DFT results

1. In$_6$PAs$_5$ (space group P3m1), biaxially strained by -1.2% in the (0001) plane: GFN1-xTB (tight binding) mean atomic volume 27.5 A^3/atom
2. Ge2STe (space group P4/mmm), at 6 GPa: DFT-PBE mean atomic volume 21.7 A^3/atom
3. CdSnS2 (space group P3m1): CHGNet 0.3.0 (machine-learned potential) mean atomic volume 28.8 A^3/atom
4. A15 trimolybdenum silicide (space group Pm-3n), biaxially strained by -2% in the (110) plane: DFT-PBEsol mean atomic volume 14.0 A^3/atom; vs measured: unstrained Mo3Si (Pm-3n): volume = 14.61 Å³/atom (diffraction)